1. AuCdPb8 (space group C222): r²SCAN+rVV10 volume 29.1 Å³/atom
2. cubic LaAlO3 (space group Pm-3m), -1.5% biaxial strain in the (001) plane: PET-MAD-S 1.6 (machine-learned potential) volume 10.6 Å³/atom [experimental value: unstrained LaAlO3 (Pm-3m): volume 11.08 Å³/atom (diffraction)]
3. BaCaZr2O6 (space group P4/mmm), started as P4/mmm (form 2): DFT-PBEsol volume 14.2 Å³/atom
4. MnFePtNi (space group P4mm), -2.4% biaxial strain in the (110) plane: DFT-PBEsol volume 12.3 Å³/atom
5. GeTe (space group P6$_{3}$/mmc, hexagonal): PET-OMat-S (machine-learned potential) volume 33.9 Å³/atom [experimental value: GeTe (Fm-3m): volume 27.16 Å³/atom (diffraction)]
6. HfVO$_{4}$ (space group Pc, monoclinic): DFT-PBEsol volume 11.0 Å³/atom
7. Ni$_{7}$Ge$_{2}$Si$_{2}$ (space group P3m1, trigonal), pressure: 4 GPa: DFT-PBEsol volume 11.4 Å³/atom
8. AuAgPb$_{3}$ (space group C2, monoclinic): DFT (r2SCAN) volume 26.3 Å³/atom
9. Ti2IrNiSi2 (space group Pmn21), -3% biaxial strain in the (100) plane: DFT-PBEsol volume 13.2 Å³/atom
10. WSSe (space group R3m, rhombohedral), pressure: 1 GPa: DFT (LDA) volume 17.9 Å³/atom
11. Sn$_{2}$SSe$_{3}$ (space group P3m1, trigonal): PBE+D3(BJ) volume 23.7 Å³/atom
12. CdInAlO$_{4}$ (space group R3m, rhombohedral): SevenNet-l3i5 (machine-learned potential) volume 12.7 Å³/atom
13. LiLa$_{2}$ZnIn$_{2}$ (space group P$\bar{6}$m2, hexagonal): MACE-MPA-0 (machine-learned potential) volume 26.3 Å³/atom
14. AgMoP$_{2}$Se$_{6}$ (space group C2, monoclinic): rev-vdW-DF2 volume 23.8 Å³/atom
15. BaSrZr$_{2}$O$_{6}$ (space group P4/mmm, tetragonal): DFT (r2SCAN) volume 14.6 Å³/atom
16. Ge$_{3}$SiO$_{8}$ (space group C2/m, monoclinic), uniaxial strain ∥ [100]: +2.25%: PET-OMat-S+D3(BJ) (machine-learned potential) volume 9.2 Å³/atom
17. W$_{2}$GeSi$_{3}$ (space group Cm, monoclinic), uniaxial strain ∥ [001]: -1%: DFT (r2SCAN) volume 13.7 Å³/atom
18. CuBi (space group P63/mmc), +2.4% uniaxial strain along [1-100]: DFT-PBE volume 22.1 Å³/atom
19. CuCl$_{2}$ (space group P4/mmm, tetragonal): GFN1-xTB (tight binding) volume 23.5 Å³/atom [experimental value: CuCl2 (C2/m): volume 21.92 Å³/atom (diffraction)]
20. In$_{4}$SeS$_{3}$ (space group P3m1, trigonal): PBE+D3(BJ) volume 27.1 Å³/atom
21. CePO$_{4}$ (space group P6$_{2}$22, hexagonal): DFT-PBEsol volume 15.6 Å³/atom [experimental value: CePO4 (P21/c): volume 12.37 Å³/atom (diffraction)]
22. PbZrS$_{3}$ (space group Pnma, orthorhombic), (010) plane strained biaxially by -1.2%: DFT-PBE volume 24.6 Å³/atom [experimental value: unstrained PbZrS3 (Pnma): volume 23.63 Å³/atom (diffraction)]
23. scheelite-type BaWO$_{4}$: DFT (r2SCAN) volume 16.9 Å³/atom
24. Zr4CN3 (space group Cmmm): MACE-MPA-0 (machine-learned potential) volume 12.4 Å³/atom
25. ZrNbNi$_{2}$ (space group Pm, monoclinic), uniaxial strain ∥ [010]: -3.6%: DFT-PBEsol volume 15.1 Å³/atom
26. Al$_{3}$NAs$_{2}$ (space group P3m1, trigonal): DFT (r2SCAN) volume 18.3 Å³/atom
27. HfTiN$_{2}$ (space group R3m, rhombohedral): PET-MAD-S 1.6 (machine-learned potential) volume 13.3 Å³/atom
28. HfTa2NbN4 (space group Cmmm), at 1.5 GPa: PET-MAD-S 1.6 (machine-learned potential) volume 10.8 Å³/atom
29. K4FeBi2 (space group C2221): DFT-PBE volume 41.7 Å³/atom
30. cinnabar-type CdTe (space group P3$_{1}$21, trigonal), (10$\bar{1}$0) plane strained biaxially by +3%: bond-order (force field) volume 30.9 Å³/atom [experimental value: unstrained CdTe (F-43m): volume 34.01 Å³/atom (diffraction)]
31. FeSbAs (space group Pmn2$_{1}$, orthorhombic), (001) plane strained biaxially by +0.5%: DFT-PBE volume 17.8 Å³/atom
32. ZrHfCN (space group Cm, monoclinic), (010) plane strained biaxially by +2%: revPBE volume 12.9 Å³/atom